HSEsol predicts that high-temperature Li3InBr6 has an energy of formation of -1.4 eV per atom.
DFT (r2SCAN) predicts that Tl3Hg2F7 in I4/mmm has an energy of formation of -1.7 eV per atom.
a fit to the RPA's screening (on r2SCAN's bands) predicts that chalcopyrite CuAlS2 in I-42d has an inverse range of the screening of 1.28 Å⁻¹.
r2SCAN+U fit to orders gives cubic KPdCrF6 in No. 216 a magnon bandwidth by the fit to orders of 117 meV, a Curie-Weiss temperature by the fit to orders of 215 K and a spin-wave stiffness by the fit to orders of 91 meV Å².
r2SCAN+rVV10 gives orthorhombic KNb2O3N in No. 25 a largest atomic moment of 0.33 μB, a magnetisation of 0.00 T and a lead of parallel spins over the best other order of -16 meV per magnetic atom.
DFT (LDA) gives trigonal ZrCl in No. 164 a volume of 21 Å³ per atom. As measured, ZrCl (R-3m) has a volume of 22.37 Å³/atom (diffraction).
DFT (r2SCAN) gives L12 Fe3Ge a shear modulus of 74 GPa and a Young's modulus of 194 GPa.
r2SCAN+rVV10 gives monoclinic CuFeCl6 in No. 10 a largest atomic moment of 3.96 μB, a magnetisation of 0.45 T and a lead of parallel spins over the best other order of 4 meV per magnetic atom.
r2SCAN+U predicts that orthorhombic MnH2F4 in No. 43 has an energy of formation of -2.2 eV per atom.
DFT (r2SCAN) predicts that rhombohedral BaPbF6 in No. 166 has a shear modulus of 22 GPa and a Young's modulus of 57 GPa.
r2SCAN+U predicts that BaCo3O6 in R-3 has an energy of formation of -1.6 eV per atom.
r2SCAN+rVV10 predicts that tetragonal BaHgF4 in No. 141 has a density of 6.90 g/cm³ and a cohesive energy of 3.98 eV/atom.